{"compound": "BaAl4", "space_group": "I4/mmm", "system": "+4.5% biaxial strain in the (001) plane, other dimensions held", "method": "GGA-PBE", "mean density of states in a window of roughly ±0.2 eV centred on E_F [states/eV per atom]": 0.319, "ΔE vs. the undeformed cell [meV/atom]": 31.10, "average in-plane normal stress (+ tensile, − compressive) [GPa]": 4.175}
{"compound": "GaAlO3", "space_group": "Cm", "method": "PBE0@PBE", "theoretical bandgap energy [eV]": 5.7, "measured": "GaAlO3 (alloy, R-3c): band gap = 6.45 eV (film, XPS energy-loss onset)"}
{"compound": "Ga3PAs2", "space_group": "I-4m2", "method": "PBEsol0", "theoretical bandgap energy [eV]": 2.3}
{"compound": "CuAl7", "space_group": "Cmmm", "method": "GGA-PBE", "D_calc [g cm⁻³]": 3.309, "mean nearest-neighbour distance [Å]": 2.736, "lattice constant a [Å]": 7.862, "b-axis lattice constant [Å]": 11.51, "unit-cell parameter c [Å]": 2.799, "mean distance d_avg of the 12 nearest atoms from the Cu site [Å]": 2.764}
{"compound": "trigonal elemental selenium", "space_group": "P3221", "method": "revPBE+D3", "m_e* [m₀]": 0.12}
{"compound": "TaRuAgCo", "space_group": "Pmmm", "method": "LDA", "volume [A^3/atom]": 14}
{"compound": "chalcopyrite copper gallium disulfide", "system": "started as I-42d", "method": "HSEsol", "theoretical bandgap energy [eV]": 1.9, "measured": "band gap = 2.4 eV (chalcopyrite, direct)"}
{"compound": "SiGe", "space_group": "I-4m2", "system": "on the lattice of SiSn", "method": "LDA (VWN)", "mean density of states in a window of roughly ±0.2 eV centred on E_F [states/eV per atom]": 0.488, "mean Fermi speed [10⁵ m/s]": 11.15}
{"compound": "MgZn2O3", "space_group": "Cm", "system": "+1% biaxial strain in the (010) plane", "method": "GGA-PBE", "m_e* [m₀]": 0.22}
{"compound": "InAl3AsSb3", "space_group": "Cm", "method": "r²SCAN", "lattice constant a [Å]": 14.38, "b-axis lattice constant [Å]": 4.346, "unit-cell parameter c [Å]": 7.536, "D_calc [g cm⁻³]": 4.552, "mean nearest-neighbour distance [Å]": 2.600, "conventional-cell β [deg]": 100.0}
{"compound": "Sn2Ge3Si7", "space_group": "Cm", "method": "r²SCAN", "volume [A^3/atom]": 23}
{"compound": "WVO4", "space_group": "Pmn21", "method": "GGA-PBE", "lattice constant a [Å]": 2.838, "b-axis lattice constant [Å]": 9.545, "unit-cell parameter c [Å]": 4.792, "D_calc [g cm⁻³]": 7.643, "mean nearest-neighbour distance [Å]": 1.937, "shortest V nearest-neighbour distance [Å]": 1.907}
{"compound": "spinel CuCr2Se4", "method": "GGA-PBE", "mean density of states in a window of roughly ±0.4 eV centred on E_F [states/eV per atom]": 0.341, "spin polarization around the Fermi energy [%]": 66.54, "highest spin moment of any atom [μ_B]": 2.736, "measured": "ordered moment = 2.81 μB (for Cr, neutron diffraction)"}
{"compound": "NaAg7O4", "space_group": "R-3m", "system": "on the lattice of CuAg7O4", "method": "mBJ", "directionally averaged hole effective mass (harmonic mean) [m₀]": 0.673}
{"compound": "Ga3Zn", "space_group": "Pm-3m", "method": "GGA-PBEsol", "remark": "without LO-TO splitting", "highest Γ-point phonon frequency [cm^-1]": 165}
{"compound": "BiSbBr6", "system": "2D slab", "method": "GGA-PBEsol", "conduction band minimum below the vacuum level [eV]": 4.2}
{"compound": "SrSi6N8", "space_group": "Imm2", "system": "-4.5% uniaxial strain along [001]", "method": "r²SCAN", "remark": "doubtful", "directionally averaged hole effective mass (harmonic mean) [m₀]": 1.822, "ΔE vs. the undeformed cell [meV/atom]": 27.62}
{"compound": "ScZrRu3Ni3", "space_group": "P-4m2", "system": "+1.6% uniaxial strain along [110]", "method": "optB88-vdW", "mean density of states in a window of roughly ±0.2 eV centred on E_F [states/eV per atom]": 0.986}
{"compound": "AgIn2Sn2", "space_group": "I4mm", "method": "r²SCAN", "remark": "doubtful: this method may have relaxed the cell to another structure than the given one", "mean density of states in a window of roughly ±0.2 eV centred on E_F [states/eV per atom]": 0.440}
{"compound": "ZrRe2O8", "space_group": "P-3m1", "method": "PBE+D3(BJ)", "remark": "doubtful", "formation enthalpy [eV/atom]": -1.9}
{"compound": "lithium calcium orthosilicate", "space_group": "I-42m", "system": "at 7.5 GPa", "method": "GGA-PBE", "theoretical smallest direct gap [eV]": 6.376}
{"compound": "NiH2O2", "system": "2D slab", "method": "GGA-PBEsol", "magnetic moment [Bohr magnetons per atom]": 0.4}
{"compound": "MnFe2Co2", "space_group": "Imm2", "system": "-3% uniaxial strain along [100], other dimensions held", "method": "GGA-PBEsol", "remark": "doubtful", "magnetic moment [Bohr magnetons per atom]": 0.3}
{"compound": "AuIn2Sn2", "space_group": "I4mm", "method": "GGA-PBEsol", "formation enthalpy [eV/atom]": -0.1}